formula; symmetry; system; theory; remark; volume [Å³/atom]; lab value
monoclinic Ga₃AlN₄; #6; (001) biaxial strain, ε = -2.25%; DFT-PBE; -; 11.1; -
rhombohedral In₂PAs; #160; -; DFT-PBE; -; 28.0; -
orthorhombic Ga₄AsSb₃; #38; -0.5% [010] uniaxial strain; DFT-PBE; -; 28.3; -
tetragonal SnCdO₂; #99; under 6 GPa pressure; PBE+D3(BJ); -; 14.8; -
α-bismuth ferrite; -; (0001) biaxial strain, ε = +1.5%; SevenNet-0 (machine-learned potential); -; 13.2; unstrained BiFeO3 (R3c): volume = 12.40 Å³/atom (10 K, diffraction)
monoclinic Pd₂Ni₆Ge₇Si; #6; (001) biaxial strain, ε = -0.5%; SevenNet-0 (machine-learned potential); -; 14.1; -
WMo7; P2/m; -; PET-MAD-S 1.6 (machine-learned potential); -; 15.8; -
trigonal GaAlN₂; #156; (0001) biaxial strain, ε = +1%; CHGNet 0.3.0 (machine-learned potential); -; 11.3; -
orthorhombic HfTi₃Si₈; #21; (001) biaxial strain, ε = +1%; SevenNet-l3i5 (machine-learned potential); -; 14.8; -
cubic silver; #229; -; EAM (force field); -; 17.2; Ag (Fm-3m): volume = 17.05 Å³/atom (293 K, diffraction)
BaCo3Ir4O12; Im-3; -; PBE+U; -; 11.2; -
tetragonal NdAlGe; #109; -; SevenNet-l3i5 (machine-learned potential); -; 22.5; -
tetragonal MoCo; #123; -; PET-OMAD-S (machine-learned potential); -; 12.6; -
NbZr2O6; P-3m1; -; DFT-PBEsol; -; 10.6; -
orthorhombic HfNiSi₂; #31; +0.75% [100] uniaxial strain; DFT-PBE; -; 14.3; -
rhombohedral Ga₃AlO₆; #146; -; DFT-PBEsol; -; 9.4; -
HgCr2S4; Fd-3m; -; PET-OMat-S (machine-learned potential); -; 19.7; -
Zr3Si3N8; R3; -1.5% biaxial strain in the (0001) plane; DFT-PBEsol; -; 11.4; -
trigonal IrCo₂; #164; under 20 GPa pressure; MACE-MPA-0 (machine-learned potential); not the ground state; 11.7; -
ThRh3; Pm-3m; -; SevenNet-0 (machine-learned potential); -; 17.7; volume = 17.73 Å³/atom (diffraction)
HgS; P63mc; -; DFT-r2SCAN; -; 26.2; HgS (F-43m): volume = 25.05 Å³/atom (diffraction)
SnGeSi6; Amm2; -; DFT-PBE; -; 22.5; -
orthorhombic FeCo₂Ni₄Au; #25; -; DFT-PBEsol; -; 11.3; -
rhombohedral Li₂TaNbO₆; #148; -; DFT-PBE; -; 10.8; -
GeSi3; C2/m; -1.5% uniaxial strain along [100]; DFT-PBE; -; 21.1; -
ZnAl2; I4/mcm; -; DFT-PBE; -; 16.6; -
SrLi3AuSb2; R3m; -; MACE-MPA-0 (machine-learned potential); -; 22.4; -
orthorhombic CoPd; #59; (010) biaxial strain, ε = -0.75%; DFT-PBEsol; -; 12.6; -
hexagonal Na3Sb; P63/mmc; -; PBE+D3(BJ); -; 28.6; volume = 29.48 Å³/atom (diffraction)
Ru4PtCu4Al3; Cm; -; DFT-PBE; -; 13.5; -
HfTa2ZrSi4; Pmm2; +1% biaxial strain in the (001) plane; DFT (LDA); -; 16.4; -
tetragonal WTiO₄; #119; (001) biaxial strain, ε = +3%; DFT-r2SCAN; -; 11.6; -